Simulation summary

r²SCAN gives BiSbTe3 (space group Immm) a density of states N(E) averaged over approximately E_F ± 0.2 eV of 0.628 states/eV per atom.
PBE gives Sc2Ru3Ni3C2 (space group P-4m2) a density of states N(E) averaged over approximately E_F ± 0.2 eV of 0.644 states/eV per atom, an arithmetic mean of the Voigt and Reuss shear moduli of 47.48 GPa, a Hill-averaged Young's modulus of 132.4 GPa, an elastic stiffness coefficient c11 of 356.5 GPa, an elastic stiffness coefficient c12 of 139.3 GPa and an elastic stiffness coefficient c13 of 137.1 GPa.
LDA predicts that Zr2WHfSi4 (space group Pm) has a density of states N(E) averaged over approximately E_F ± 0.2 eV of 0.501 states/eV per atom.
rSCAN gives Y2CuO4 (space group I4/mmm) (same cell size and shape as Pr2CuO4) (remark: doubtful) a density of states N(E) averaged over approximately E_F ± 0.2 eV of 0.101 states/eV per atom.
PBEsol gives LuAuGe (space group P63mc) (remark: doubtful) a density of states N(E) averaged over approximately E_F ± 0.2 eV of 0.155 states/eV per atom.
AM05 predicts that Ga2Al2N2AsP (space group P2) ((001)-plane biaxial strain: +1.5%) (remark: doubtful) has a density of states N(E) averaged over approximately E_F ± 0.2 eV of 0.104 states/eV per atom.
optB88-vdW gives SbNbTe4 (space group P-6m2) (under 4 GPa pressure) a density of states N(E) averaged over approximately E_F ± 0.2 eV of 0.796 states/eV per atom.
r²SCAN gives GaB2N2P (space group Imm2) a density of states N(E) averaged over approximately E_F ± 0.2 eV of 0.109 states/eV per atom.
PBEsol predicts that Al3Ag (space group Pm-3m) (on the lattice of Pt3Ag) has a density of states N(E) averaged over approximately E_F ± 0.2 eV of 0.336 states/eV per atom, an average electron speed at the Fermi level of 12.69 10⁵ m/s, an arithmetic mean of the Voigt and Reuss shear moduli of 35.60 GPa, a Hill-averaged Young's modulus of 97.63 GPa, an elastic stiffness coefficient c11 of 201.9 GPa and an elastic stiffness coefficient c12 of 88.68 GPa.
SCAN gives LaPd5 (space group P6/mmm) a density of states N(E) averaged over approximately E_F ± 0.2 eV of 0.789 states/eV per atom.
vdW-DF-cx gives TaMoAs2Cl2 (space group Cm) (+2.4% axial strain in the [001] direction) a density of states N(E) averaged over approximately E_F ± 0.2 eV of 0.492 states/eV per atom.
PBEsol predicts that rock-salt yttrium monoselenide (space group Fm-3m) (under 1 GPa pressure) has a density of states N(E) averaged over approximately E_F ± 0.2 eV of 0.487 states/eV per atom, an average electron speed at the Fermi level of 8.603 10⁵ m/s and a melting temperature of 2391 K. As measured, YSe (Fm-3m) at ambient pressure has a melting point of 2390 K (polycrystal, visual polythermal analysis).
PBEsol gives Ta2NbW2C5 (space group R-3m) (remark: doubtful) a density of states N(E) averaged over approximately E_F ± 0.2 eV of 0.324 states/eV per atom.
r²SCAN gives Ta2AsP (space group Imm2) ((001)-plane biaxial strain: -3%) a density of states N(E) averaged over approximately E_F ± 0.2 eV of 0.116 states/eV per atom, an E_strain of 36.73 meV atom⁻¹ and an average in-plane stress (σ_xx + σ_yy)/2 (tensile > 0) of -12.07 GPa.
LDA gives MnSbTe3 (space group C2/m) (remark: doubtful) a density of states N(E) averaged over approximately E_F ± 0.2 eV of 0.365 states/eV per atom.
r²SCAN gives LuS (lutetium monosulfide) (space group P6_3/mmc) a density of states N(E) averaged over approximately E_F ± 0.2 eV of 0.533 states/eV per atom, an average electron speed at the Fermi level of 4.565 10⁵ m/s and a ΔE relative to the B1 phase of 101.0 meV atom⁻¹.
r²SCAN+D3(BJ) gives TaWS2Se2 (space group P-6m2) ((0001)-plane biaxial strain: +1.5%) a density of states N(E) averaged over approximately E_F ± 0.2 eV of 0.423 states/eV per atom, an E_strain of 6.979 meV atom⁻¹ and an average in-plane stress (σ_xx + σ_yy)/2 (tensile > 0) of 3.693 GPa.
WC predicts that IrRhCo2 (space group Cm) (+2% uniaxial deformation along [010], cell otherwise fixed) has a density of states N(E) averaged over approximately E_F ± 0.2 eV of 1.462 states/eV per atom, an average electron speed at the Fermi level of 3.004 10⁵ m/s, a spin polarization near E_F of -7.15 % and a highest spin magnetic moment among all atomic sites of 1.292 μB.
PBE gives TiWAl2 (space group Cmmm) a density of states N(E) averaged over approximately E_F ± 0.2 eV of 0.539 states/eV per atom and an average electron speed at the Fermi level of 4.244 10⁵ m/s.
LDA predicts that HgS (mercury sulfide) (space group P3_121) (under 2 GPa pressure) has a density of states N(E) averaged over approximately E_F ± 0.2 eV of 0.394 states/eV per atom.
PBE predicts that Ir2Au2Ga3Al3 (space group Pm) has a density of states N(E) averaged over approximately E_F ± 0.2 eV of 0.209 states/eV per atom.
PBEsol gives HfTi3Si4 (space group Pm) (+3% biaxial strain in the (001) plane) a density of states N(E) averaged over approximately E_F ± 0.2 eV of 0.314 states/eV per atom, an E_strain of 22.95 meV atom⁻¹ and an average in-plane stress (σ_xx + σ_yy)/2 (tensile > 0) of 7.972 GPa.
PBE gives NiAgSn2Al2 (space group P-6m2) a density of states N(E) averaged over approximately E_F ± 0.2 eV of 0.370 states/eV per atom.
PBE gives TaNi3Cu3Ga (space group Pmmm) (-0.8% axial strain in the [100] direction) a density of states N(E) averaged over approximately E_F ± 0.2 eV of 1.020 states/eV per atom, an E_strain of 0.210 meV atom⁻¹ and a uniaxial stress (tension positive) of -0.398 GPa.